First-principles data

crystal, space group, case, measured, functional, computed electronic band gap [eV]
Zr3TiO8, Fmm2, -, -, an optimally tuned hybrid with spin-orbit coupling, 5.5
GaCd2CuTe4, I-4, -, -, HSEsol, 1.3
V5S8, C2/m, -, -, HSE06, 1.0
GaK3S3, P21/c, -, -, HSE06, 3.9
NiTi4Sb2, I4/mcm, -, -, r²SCAN, 0.0
Mg3ZnO4, I4/mmm, -, -, G0W0 with spin-orbit coupling, 5.4
Ta2Mn4O9, P-3c1, -, "band gap = 3.5 eV (powder, UV-vis diffuse reflectance)", HSE06, 4.0
Ta2CoZn2O8, C2/c, -, -, HSE06, 4.5
AlGaSb2, R3m, -, -, G0W0 with spin-orbit coupling, 0.9
Cd4AgPt2, R-3m, -, -, r²SCAN, 0.0
GaHg2AgS4, I-42m, -, -, HSE06, 1.2
corundum-type Nb2Mg4O9, -, -, -, QSGW, 7.2
Cd2ZnSe2S, Cmc21, -, -, HSE06, 2.0
YSb3S6, P21/m, -, -, HSE06 with spin-orbit coupling, 1.5
Al2SiSe, I-42d, -, -, rev-vdW-DF2, 1.2
ThCuKS3, Cmcm, -, "optical gap = 2.95 eV (at an unstated temperature, by optical spectroscopy)", HSE06, 3.0
Sr2PdSi3, P6/mmm, -, -, r²SCAN, 0.0
PbSiO4, I-4, -, -, HSE06, 3.5
SrC4O4, I4/mcm, -, -, DD-RSH-CAM with spin-orbit coupling, 5.8
Na2HgF6, P21/c, no spin, -, r²SCAN, 0.4
BiOS, Cmce, -, -, r2SCAN+rVV10, 0.6
Zn2HgPd5, I4/mmm, -, -, r2SCAN+rVV10, 0.0
ZnHgSe2, P-4m2, -, -, HSE06, 0.9
Bi2GeO5, Cmc21, -, "Bi2GeO5 (orthorhombic, Cmc21): optical gap = 3.35 eV (powder, nanostructure, from absorption edge near 370 nm, nanosheet microflowers, UV-vis diffuse reflectance)", DD-RSH-CAM with spin-orbit coupling, 4.4